Computed values

Within rVV10, Cu2RhCl6 (space group R-3) is found to have an a of 6.190 Å, a lattice parameter c of 17.32 Å, a mass density of 3.837 g/cc and a mean NN distance of 2.249 Å. La3Rh2InGa2 (space group Amm2) was studied in PBEsol, where its a equals 4.046 Å, its lattice constant b equals 13.19 Å, its lattice parameter c equals 7.011 Å, its mass density equals 7.782 g/cc and its mean NN distance equals 2.794 Å. Within PBEsol, RuCo2Ni2Al5 (space group R3m) is found to have an a of 4.064 Å, a lattice parameter c of 24.93 Å, a mass density of 6.582 g/cc and a mean NN distance of 2.461 Å. Within r²SCAN, TiAl3Cu12 (space group Fmm2) (+0.5% uniaxial strain along [100]) is found to have an a of 8.475 Å, a lattice constant b of 10.21 Å, a lattice parameter c of 9.041 Å, a mass density of 7.569 g/cc, a mean NN distance of 2.531 Å and a shortest bond length from Cu to its first coordination sphere of 2.504 Å. Within r²SCAN, ordered Cd0.25Hg0.75S (space group R3m) (+1.6% uniaxial strain along [1-100]) is found to have an a of 4.233 Å, a lattice parameter c of 40.84 Å, a mass density of 6.704 g/cc, a mean NN distance of 2.564 Å, a shortest bond length from Hg to its first coordination sphere of 2.569 Å and a d_max from Hg to its first coordination shell of 2.578 Å. Within HSE06, ordered In0.5Ga0.5B2As3 (space group Cm) is found to have an a of 6.324 Å, a lattice constant b of 10.85 Å, a lattice parameter c of 6.322 Å, a mass density of 5.556 g/cc, a mean NN distance of 2.150 Å and a lattice angle β of the conventional cell of 111.1 degrees. ordered PbCd0.5Zn0.5Se2 (space group Pm) was studied in r²SCAN, where its a equals 6.607 Å, its lattice constant b equals 4.185 Å, its lattice parameter c equals 9.153 Å, its mass density equals 5.959 g/cc, its mean NN distance equals 2.605 Å and its lattice angle β of the conventional cell equals 91.38 degrees. Within r²SCAN, cadmium metatitanate (CdTiO3) (space group Pna2_1) is found to have an a of 5.440 Å, a lattice constant b of 5.321 Å, a lattice parameter c of 7.659 Å, a mass density of 6.241 g/cc, a mean NN distance of 1.993 Å and a shortest Cd–X distance (X any atom) of 2.260 Å. As measured, CdTiO3 (Pna21) has a = 5.417, b = 5.348, c = 7.615 Å (diffraction, on the paper's own axes). As measured, CdTiO3 (orthorhombic, Pnma) has a density of 6.5 g/cm³ (298 K). Within HSE06, LiOsBr6 (space group R-3m) (at 1 GPa) is found to have an a of 6.991 Å, a lattice parameter c of 19.09 Å, a mass density of 4.171 g/cc, a mean NN distance of 2.630 Å and a ⟨d⟩ from the Li site to its 12 NNs of 3.913 Å. VWMoMn (space group P42/mmc) was studied in PBEsol, where its a equals 4.254 Å, its lattice parameter c equals 6.026 Å, its mass density equals 11.74 g/cc and its mean NN distance equals 2.607 Å. Within r²SCAN, SrMoS3 (space group Pm-3m) (at 3 GPa) is found to have an a of 4.706 Å, a mass density of 4.457 g/cc, a mean NN distance of 2.548 Å, a shortest bond length from Mo to its first coordination sphere of 2.353 Å, a d_max from Mo to its first coordination shell of 2.353 Å and a volume change of -2.906 %. Within r2SCAN+D3(BJ), ordered AuN2Te0.5Se0.5 (space group P1) is found to have an a of 3.792 Å, a lattice parameter c of 8.088 Å, a mass density of 5.671 g/cc and a mean NN distance of 1.794 Å. Y4P3Bi (space group Pm-3m) (at 2 GPa) was studied in r²SCAN, where its a equals 5.811 Å, its mass density equals 5.564 g/cc, its mean NN distance equals 2.905 Å, its shortest bond length from Bi to its first coordination sphere equals 2.905 Å, its d_max from Bi to its first coordination shell equals 2.905 Å and its volume change equals -2.389 %. Within r²SCAN, CrAl3 (space group I4/mmm) (remark: not the ground state) is found to have an a of 3.834 Å, a lattice parameter c of 16.01 Å, a mass density of 3.752 g/cc and a mean NN distance of 2.711 Å. Pb3Sb2O8 (space group C2/m) (-3% biaxial strain in the (001) plane) was studied in r2SCAN+rVV10, where its a equals 10.66 Å, its lattice constant b equals 6.269 Å, its lattice parameter c equals 7.962 Å, its mass density equals 8.106 g/cc, its mean NN distance equals 2.023 Å and its shortest bond length from Sb to its first coordination sphere equals 1.899 Å. Experimentally, unstrained Pb3Sb2O8 (phase not stated) has a density of 6.58 g/cm³ (293 K). Within r²SCAN, Ti6AuIn (space group Pm-3) (at 1.5 GPa) is found to have an a of 5.135 Å, a mass density of 7.345 g/cc, a mean NN distance of 2.596 Å and a ⟨d⟩ from the Au site to its 12 NNs of 2.857 Å. C4H3N3 (space group Pc) (at 1.5 GPa) was studied in r2SCAN+D3(BJ), where its a equals 5.431 Å, its lattice constant b equals 3.478 Å, its lattice parameter c equals 10.09 Å, its mass density equals 1.634 g/cc, its mean NN distance equals 1.137 Å and its shortest bond length from C to its first coordination sphere equals 1.076 Å. Measurements on C4H3N3 (Pc) find a = 5.723, b = 3.696, c = 10.244 Å (158 K, on the paper's own axes). Within r2SCAN+D3(BJ), InSbSeTe2 (space group R3m) is found to have an a of 4.185 Å, a lattice parameter c of 29.78 Å, a mass density of 6.295 g/cc, a mean NN distance of 2.920 Å, a shortest bond length from Te to its first coordination sphere of 2.859 Å and a d_max from Te to its first coordination shell of 2.963 Å. Within r²SCAN, Ni8AuInSn2 (space group P3m1) (at 4 GPa) is found to have an a of 4.143 Å, a lattice parameter c of 10.59 Å, a mass density of 10.74 g/cc, a mean NN distance of 2.507 Å, a shortest bond length from In to its first coordination sphere of 2.650 Å and a d_max from In to its first coordination shell of 3.103 Å. MnGa2Al6 (space group P-62m) (P-62m order with 0% unlike pairs) was studied in r²SCAN, where its a equals 7.114 Å, its lattice parameter c equals 3.159 Å, its mass density equals 4.273 g/cc and its mean NN distance equals 2.529 Å. Hf2PtSe3Te3 (space group Cm) (+1.6% uniaxial strain along [100]) was studied in HSE06+D3, where its a equals 14.87 Å, its lattice constant b equals 3.849 Å, its lattice parameter c equals 8.871 Å, its mass density equals 8.060 g/cc, its mean NN distance equals 2.633 Å and its shortest bond length from Pt to its first coordination sphere equals 2.522 Å. Within HSE06, ZnAc2O4 (space group I4/mmm) (+1% biaxial strain in the (001) plane) is found to have an a of 4.000 Å, a lattice parameter c of 13.12 Å, a mass density of 9.232 g/cc, a mean NN distance of 2.220 Å, a shortest bond length from O to its first coordination sphere of 2.000 Å and a d_max from O to its first coordination shell of 2.434 Å. Within PBEsol, CaYSeS (space group P4mm) is found to have an a of 3.989 Å, a lattice parameter c of 11.26 Å, a mass density of 4.449 g/cc and a mean NN distance of 2.756 Å. Within r²SCAN, Ga3BN2P2 (space group P3m1) (at 9 GPa) is found to have an a of 3.312 Å, a lattice parameter c of 11.18 Å, a mass density of 4.846 g/cc, a mean NN distance of 1.953 Å, a shortest bond length from B to its first coordination sphere of 1.900 Å and a d_max from B to its first coordination shell of 1.966 Å.